Se (space group Cmcm)
functional: vdW-DF
mean atomic volume: 35 Å³ per atom
measured: Se (P21/c): volume = 30.13 Å³/atom (diffraction)

TaV<sub>3</sub>C<sub>4</sub> (space group Pm-3m)
functional: BEEF-vdW
formation energy per atom: -0.5 eV/atom

AgCu<sub>2</sub>PTe<sub>4</sub> (space group I-42m)
functional: DFT-HSE06
formation energy per atom: -0.1 eV/atom

Pb<sub>3</sub>SnSe<sub>4</sub> (space group P4/mmm)
functional: GW (G₀W₀@r²SCAN)
remark: doubtful: the gap is so narrow that the bands may be crossed or inverted
calculated smallest direct gap: 0.132 eV

HfAu<sub>2</sub>CuZn<sub>2</sub> (space group C2/m)
functional: HSEsol
electronic density of states near the Fermi level (within about 0.4 eV): 0.394 states/eV per atom

CaSnN2 (space group P4/nmm, No. 129)
functional: DFT-PBEsol
remark: doubtful
⟨ε<sub>∞</sub>⟩: 7.041
isotropically averaged refractive index n(λ → ∞): 2.654

BeGeN<sub>2</sub> (space group I-42d), +1.6% biaxial strain in the (001) plane
functional: HSE03
calculated band gap: 4.1 eV
measured: unstrained BeGeN2 (Pmc21): band gap = 4.9 eV (powder, diffuse reflectance)

MgZnO<sub>2</sub> (space group R-3m), +5.4% shear strain between [0001] and [11-20]
functional: DFT-HSE06
calculated smallest direct gap: 4.749 eV
measured: MgZnO2 (alloy, P63mc): band gap = 4.5 eV (film)

Ca2AlGa3Te8 (space group Pm)
functional: DFT-HSE06
remark: doubtful: it includes the strain energy of another functional's geometry
formation energy referenced to the Cccm phases of CaAl<sub>2</sub>Te<sub>4</sub> and CaGa<sub>2</sub>Te<sub>4</sub>: 0.387 meV atom⁻¹

Zr3RhNi2 (space group P4/mmm)
functional: DFT-PBEsol
lowest q = 0 optical phonon frequency ν<sub>opt</sub> (minus sign if imaginary): 63.66 cm⁻¹

Cs<sub>2</sub>Zn<sub>2</sub>AsSb (space group P-6m2)
functional: mBJ
m<sub>e</sub>*: 0.12 m_e

scheelite-type SrMoO4 (space group I41/a), -0.75% biaxial strain in the (001) plane
functional: sX-LDA
calculated band gap: 5.1 eV

ScGaO<sub>2</sub>Se (space group P4mm)
functional: DFT-HSE06
calculated band gap: 2.1 eV

Ta3Cd (space group Cmmm)
functional: DFT-r2SCAN
calculated band gap: 0.0 eV

MoCl<sub>3</sub> (space group R-3c)
functional: DFT-PBEsol
remark: not the ground state
formation energy per atom: -0.8 eV/atom
measured: MoCl3 (phase not stated): formation enthalpy = -392.9 kJ/mol (298 K)

SrIr3B2 (space group P6/mmm), on the lattice of BaIr3B2
functional: DFT-PBEsol
lowest q = 0 optical phonon frequency ν<sub>opt</sub> (minus sign if imaginary): 86.27 cm⁻¹

BaBi2Al2O7 (space group R32)
functional: DFT-HSE06
calculated smallest direct gap: 4.785 eV

WTaSi<sub>2</sub>C<sub>4</sub> (space group P3m1)
functional: HISS
calculated band gap: 0.0 eV

Sr<sub>2</sub>Au<sub>4</sub>ZnAgAl<sub>4</sub> (space group C2/m), at 0.5 GPa
functional: DFT-r2SCAN
electronic density of states near the Fermi level (within about 0.4 eV): 0.302 states/eV per atom

AlTaO<sub>4</sub> (space group Cmmm)
functional: DFT-HSE06
remark: doubtful: it includes the strain energy of another functional's geometry
formation energy per atom: -3.0 eV/atom

SnMgSe<sub>2</sub> (space group P6<sub>3</sub>mc), +0.8% uniaxial strain along [1-100]
functional: DFT-HSE06
calculated smallest direct gap: 2.057 eV

HgZnSeS (space group Cc), +2.4% uniaxial strain along [010], other dimensions held
functional: DFT-r2SCAN
strain energy: 4.228 meV atom⁻¹
uniaxial stress (+ tensile, − compressive): 2.302 GPa

SrNiSi (space group P4/nmm)
functional: DFT-PBEsol
remark: without LO-TO splitting
ω<sub>max</sub>(Γ): 360 cm⁻¹

Sr3Ca3Ag4Zn2 (space group C2/m)
functional: rev-vdW-DF2
calculated band gap: 0.0 eV

SrAl<sub>2</sub>C<sub>2</sub> (space group P-3m1)
functional: DFT-r2SCAN
m<sub>e</sub>*: 0.36 m_e

GaAl2P2Sb (space group Imm2)
functional: DFT-PBEsol
remark: without LO-TO splitting
ω<sub>max</sub>(Γ): 413 cm⁻¹

Ge3Si2 (space group R-3m), +4.5% biaxial strain in the (0001) plane, other dimensions held
functional: DFT-r2SCAN
remark: doubtful: the gap is so narrow that the bands may be crossed or inverted
calculated smallest direct gap: 0.185 eV

TiTa<sub>2</sub>Sb (space group P4<sub>2</sub>/mmc)
functional: PBEsol+DMFT
highest long-lived on-site d-electron moment in the paramagnetic (PM) phase: 0.232 Bohr magnetons
largest instantaneous d-shell moment m<sub>inst</sub>: 1.650 Bohr magnetons
quasiparticle mass enhancement: 1.096

La<sub>2</sub>Pd<sub>2</sub>O<sub>5</sub> (space group P4<sub>2</sub>/m), +1.5% shear strain between [001] and [110]
functional: DFT-PBEsol
static dielectric constant: 19

CrRh2 (space group P63/mmc)
functional: vdW-DF2
mean atomic volume: 14 Å³ per atom

Y<sub>2</sub>CrN (space group C2/m)
functional: DFT-HSE06
electronic density of states near the Fermi level (within about 0.4 eV): 0.386 states/eV per atom
DOS spin polarization near E<sub>F</sub>: -2.38 %
largest on-site spin moment: 4.377 Bohr magnetons

YHfNi (space group P4/nmm)
functional: PBEsol+DMFT
highest long-lived on-site d-electron moment in the paramagnetic (PM) phase: 0.033 Bohr magnetons
largest instantaneous d-shell moment m<sub>inst</sub>: 1.048 Bohr magnetons
quasiparticle mass enhancement: 1.038